When wurtzite CSi (wurtzite-type initial configuration) is calculated with PBE+D3(BJ), the average volume per atom is 10 Å³/atom. As measured, it has a volume of 10.34 Å³/atom (diffraction).